First-principles data

Q: What does HSE06 give for H3PO4 [P21/c]?
A: The formation energy from the elements is -1.60 eV atom⁻¹.
When it is measured, the formation enthalpy is -1280 kJ/mol (298 K, thermochemical tables).

Q: What does r2SCAN+rVV10 give for YVO4 [I41/amd] (remark: the highest of several in any direction)?
A: The ω_LO(q → 0) is 974 cm⁻¹.

Task: estimate the revPBE result for trigonal Ca(OH)2 [P-3m1] (remark: the highest of several in any direction).
Answer: ω_LO(q → 0) 3747 cm⁻¹

Q: What does BLYP give for PdCrO2 delafossite?
A: The V/N is 11.9 Å³/atom.

Q: What does r2SCANh give for orthorhombic Ag2PdO2 [Immm] (at the r2SCAN geometry)?
A: The calculated lowest direct bandgap is 1.96 eV.

Q: What does r2SCAN, corrected for spin-orbit coupling give for rocksalt UN?
A: The formation energy from the elements is -1.56 eV atom⁻¹.
In experiments on it, the formation enthalpy is -290 kJ/mol (298.15 K).

Q: What does LC-ωPBE give for beta-CdTeO3 (at the r2SCAN geometry)?
A: The calculated lowest direct bandgap is 9.05 eV.

Task: estimate the SCAN result for B2 RuAl [Pm-3m].
Answer: shear modulus (isotropic average) 125 GPa, aggregate Young's modulus 319 GPa, polycrystalline Poisson's ratio ν 0.274, elastic constant C11 378 GPa, elastic constant C12 164 GPa and elastic constant C13 164 GPa
When RuAl (Pm-3m) is measured, the shear modulus is 106 GPa (polycrystal, experimental column of Table 8), the Young's modulus is 271 GPa (polycrystal, experimental column of Table 8) and the Poisson's ratio is 0.28 (polycrystal, experimental column of Table 8).

Q: What does r2SCAN+D4 give for orthorhombic MgCr2O4 [Cmcm]?
A: The formation energy from the elements is -2.59 eV atom⁻¹.
Measurements on MgCr2O4 (Fd-3m) find a formation enthalpy of -1784 kJ/mol (298.15 K, assessed experimental thermochemistry).

Q: What does revPBE+D3 give for orthorhombic BiMg2VO6 [Pnma]?
A: The V/N is 13.2 Å³/atom.

Task: estimate the HSE06 result for mohite (Cu2SnS3).
Answer: formation energy from the elements -0.44 eV atom⁻¹
In the lab, Cu2SnS3 (Cc) shows a formation enthalpy of -263.8 kJ/mol (powder, measured enthalpy of 2CuS + SnS reaction).

Task: estimate the BEEF-vdW result for monoclinic CdSiO3.
Answer: formation energy from the elements -2.15 eV atom⁻¹
Experimentally, it has a formation enthalpy of -1189 kJ/mol (monoclinic, 298 K).

Task: estimate the rVV10 result for orthorhombic BaZnF4 [Cmc2_1].
Answer: unit cell dimension a 4.259 Å, unit-cell edge length b 14.585 Å and lattice constant c 5.872 Å
In the lab, it shows a = 4.191, b = 14.513, c = 5.835 Å (10 K, synchrotron powder diffraction, on the paper's own axes).

Task: estimate the HSE06+D3 result for Ca4PrO(BO3)3 [Cm].
Answer: optical permittivity ε_opt 2.93

Q: What does PBE+D3 give for orthorhombic TbMnO3?
A: The static ε_r is 22.4.
Experimentally, TbMnO3 (Pnma) has a static permittivity of 15.91 (single crystal, along a, 5 K, infrared reflectivity).

Q: What does vdW-DF2 give for tetragonal CaWO4?
A: The longitudinal wave velocity v_l is 4.66 km s⁻¹, the S-wave velocity V_S is 2.52 km s⁻¹ and the T_D is 346 K.
As measured, it has a longitudinal speed of sound of 4.616 km/s (tetragonal, 293 K, Hill average of single-crystal elastic constants), a transverse speed of sound of 2.466 km/s (tetragonal, 293 K, Hill average of measured adiabatic single-crystal elastic constants) and a Debye temperature of 355 K.

Q: What does PBEsol give for cubic Cu3N?
A: The formation energy from the elements is 0.27 eV atom⁻¹.
In the lab, it shows a formation enthalpy of 17.7 kcal/mol.

Task: estimate the revPBE+D3 result for cubic FeGe.
Answer: V/N 12.1 Å³/atom
When it is measured, the volume is 12.89 Å³/atom (diffraction).

Task: estimate the r2SCAN-L result for Ru2TiSi [Fm-3m].
Answer: V/N 13.4 Å³/atom

Task: estimate the LAK result for coulsonite (FeV2O4).
Answer: V/N 10.9 Å³/atom
Experiment gives it a volume of 10.79 Å³/atom (diffraction).

Task: estimate the HSE06 result for kesterite Cu2ZnGeSe4.
Answer: formation energy from the elements -0.50 eV atom⁻¹

Task: estimate the PBE+D3 result for hexagonal ErSi2.
Answer: unit cell dimension a 4.047 Å and lattice constant c 3.806 Å
In the lab, ErSi2 (P6/mmm) shows a = 3.799, c = 4.09 Å (hexagonal, AlB2 type, Si-deficient, also given as ErSi1.7).

Task: estimate the r2SCAN+D4 result for CaCu5-type LaNi5 [P6/mmm].
Answer: shear modulus (isotropic average) 64.2 GPa, aggregate Young's modulus 169 GPa, polycrystalline Poisson's ratio ν 0.313, elastic constant C11 221 GPa, elastic constant C12 117 GPa and elastic constant C13 98.8 GPa
In the lab, it shows a shear modulus of 59.2 GPa (ultrasound), a Young's modulus of 162.8 GPa (0 K, resonant ultrasound), a Poisson's ratio of 0.31 (ultrasound), a C11 of 190 GPa (hexagonal), a C12 of 96.9 GPa (hexagonal) and a C13 of 84.8 GPa (hexagonal).

Q: What does r2SCAN give for Cs3Bi2Br9 [P-3m1]?
A: The V/N is 39.7 Å³/atom.
Experiment gives it a volume of 38.79 Å³/atom (diffraction).